Simulation summary

compound  space group  system  functional  remark  result  expt.
α-tungsten monoboride  -  -  rVV10  -  rigidity modulus μ of the isotropic aggregate 200 GPa; isotropic modulus of elasticity E 502 GPa; aggregate Poisson's ratio 0.252; elastic stiffness c11 549 GPa; elastic stiffness c12 233 GPa; elastic stiffness c13 231 GPa  WB (β, orthorhombic Bf CrB-type, Cmcm): Young's modulus 608 GPa
lawrencite (iron dichloride)  -  -  r2SCANh  in its own antiferromagnetic order  magnetic moment 0.00 μB per atom  saturation moment per atom 1.467 μB (single crystal, in a saturating field, 4.2 K, saturation magnetisation above the metamagnetic transition)
mercury monochloride (HgCl)  I4/mmm, #139  -  optB88-vdW  -  heat of formation -0.67 eV/atom  formation enthalpy -264.9 kJ/mol for Hg2Cl2 (calomel, 298.15 K)
413 MAX phase Ti₄AlN₃  -  -  r2SCAN, Reuss's bound at 300 K  -  bulk modulus B 203 GPa  bulk modulus 216 GPa (powder, synchrotron X-ray diffraction in a diamond anvil cell to 55 GPa)
Au₂Sc  I4/mmm, #139  -  r2SCAN+D4  -  heat of formation -0.88 eV/atom  formation enthalpy -250.2 kJ/mol, or -0.8644 eV/atom (high-temperature direct synthesis calorimetry)
A15 V₃Ge  -  -  B3LYP  -  magnetic moment 0.30 μB per atom  -
Nd2Ti2O7  P21  -  r2SCANh  -  ε_s 35.3  static permittivity 36 (ceramic, at 9.1 GHz)
magnesium tetraboride (MgB₄)  Pnma, #62  -  HSE06+D3  -  mean atomic volume 8.6 Å³ per atom  volume 9.04 Å³/atom (diffraction)
InTlP₂Se₆  P1̄, #2  -  r2SCAN0  -  mean atomic volume 28.1 Å³ per atom  volume 26.06 Å³/atom (175 K, diffraction)
1T-titanium(IV) selenide  -  -  vdW-DF2  -  rigidity modulus μ of the isotropic aggregate 16.8 GPa; isotropic modulus of elasticity E 42.4 GPa; aggregate Poisson's ratio 0.259; elastic stiffness c11 94.9 GPa; elastic stiffness c12 23.0 GPa; elastic stiffness c13 10.3 GPa  C11 120 GPa, C12 42 GPa (trigonal, single crystal, inelastic neutron scattering)
potassium lutetium double tungstate (KLuW₂O₈)  C2/c, #15  -  r2SCAN+D3  -  mean atomic volume 12.7 Å³ per atom  volume 12.85 Å³/atom (293 K, diffraction)
strontium gallate (SrGa₂O₄)  P2₁/c, #14  -  HSE06+D3  -  calculated smallest valence-to-conduction band separation at the same k-point 5.03 eV  -
Sc₂Cu₂Sr₃O₅S₂  I4/mmm, #139  -  r²SCAN  -  atomization energy per atom 5.61 eV/atom  -
pyrite-type nickel diselenide  -  -  PBE  -  heat of formation -0.23 eV/atom  formation enthalpy -26 kcal/mol (298 K)
monoclinic copper germanium sulphide  -  -  PBE  -  calculated smallest valence-to-conduction band separation at the same k-point 0.13 eV  band gap 1.59 eV (exciton photoluminescence)
CeAl2  Fd-3m  -  RPBE  -  rigidity modulus μ of the isotropic aggregate 48.2 GPa; isotropic modulus of elasticity E 117 GPa; aggregate Poisson's ratio 0.212; elastic stiffness c11 144 GPa; elastic stiffness c12 29.6 GPa; elastic stiffness c13 29.6 GPa  Poisson's ratio 0.168
osmium (Os)  P6₃/mmc, #194  -  vdW-DF-cx  -  unit-cell parameter a 2.735 Å; cell parameter along the c axis 4.317 Å  a = 2.74 Å (hexagonal)
zinc-blende ZnSe  F-43m  on the r2SCAN structure  HSE06  on the structure from r²SCAN, of the electrons alone, at long wavelengths  refractive index (RI) 2.46; birefringence 0.000  refractive index 2.4462 (polycrystal, at 2000 nm, 293 K)
Pb₃Zr₅  P6₃/mcm, #193  -  PET-OMATPES (a learned potential that was trained on r2SCAN), at its own relaxed structure and not DFT's  -  mean atomic volume 23.7 Å³ per atom  volume 23.04 Å³/atom (diffraction)
orthorhombic lanthanum iron oxide  Pnma, #62  -  r²SCAN  -  calculated band gap E_g 1.72 eV  -
fcc iridium  -  -  vdW-DF-cx  -  mean atomic volume 14.1 Å³ per atom  volume 14.15 Å³/atom (diffraction)
SnIrZr  P6̄2c, #190  -  rev-vdW-DF2  -  heat of formation -0.76 eV/atom  -
zinc chromite (ZnCr₂O₄)  Fd3̄m, #227  -  r2SCAN+D4  the highest polar mode's  zone-center TO phonon frequency 613 cm-1  -
layered LiCoO2  R-3m  -  LAK  without LO-TO splitting  top zone-centre optical mode 600 cm-1  highest zone-centre phonon 595 cm⁻¹ (rhombohedral layered, Raman spectroscopy)
SrO2  I4/mmm  -  vdW-DF3-opt2  -  heat of formation -2.13 eV/atom  formation enthalpy -156.4 kcal/mol, or -2.261 eV/atom (single crystal, 298 K)
rock-salt VO  Fm-3m  -  BEEF-vdW  in its own antiferromagnetic order  magnetic moment 0.00 μB per atom  -
Ni₅Pr  P6/mmm, #191  -  AM05  -  sound velocity, longitudinal 5.32 km s⁻¹; transverse sound velocity 2.82 km s⁻¹; Debye temperature T_D 393 K  Debye temperature 230 K (hexagonal)
galena (lead monosulfide)  Fm3̄m, #225  -  SCAN  -  rigidity modulus μ of the isotropic aggregate 33.3 GPa; isotropic modulus of elasticity E 83.4 GPa; aggregate Poisson's ratio 0.251; elastic stiffness c11 138 GPa; elastic stiffness c12 14.7 GPa; elastic stiffness c13 14.7 GPa  shear modulus 33 GPa (cubic, 293 K, polycrystal average from single-crystal data), Young's modulus 70.2 GPa (300 K, from measured sound speeds, ultrasonic pulse-echo), Poisson's ratio 0.27 (polycrystal), C11 126.1 GPa (rock salt, 300 K), C12 29.8 GPa (galena, single crystal, 298 K)
lithium strontium hexafluoroaluminate (LiSAF)  -  -  r2SCANh  -  heat of formation -3.91 eV/atom  -
cubic scandium sesquioxide  Ia3̄, #206  -  optB86b-vdW  -  unit-cell parameter a 9.833 Å  a = 9.81 Å (body-centred cubic)
Ga₃Ce₃Ge₂O₁₀S₃  P6̄2c, #190  -  LAK  -  magnetic moment 0.14 μB per atom  -
Al₂Ca₃Si₃O₁₂ garnet  -  -  revPBE+D3  -  heat of formation -3.05 eV/atom  formation enthalpy -1583.8 kcal/mol (grossular)